[DFT (r2SCAN)] In2O3 [C2/m]: volume = 13 Å3/atom; vs experimental value: In2O3 (R-3c): volume = 12.61 Å³/atom (diffraction)
[DFT (LDA)] FeNiSbBr [P3m1], on the lattice of FeNiAsBr: total magnetic moment per atom = 0.5 μB/atom
[DFT (PBE)] LiFePO4 [R-3], +3% biaxial strain in the (0001) plane (remark: not the ground state): theoretical energy band gap = 0.0 eV
[LDA (VWN)+U] pyrochlore Y2Mn2O7, ferromagnetic configuration: total magnetic moment per atom = 0.5 μB/atom; vs experimental value: Y2Mn2O7 (Fd-3m): saturation moment per atom = 0.4818 μB (powder, 5 K, magnetization versus field)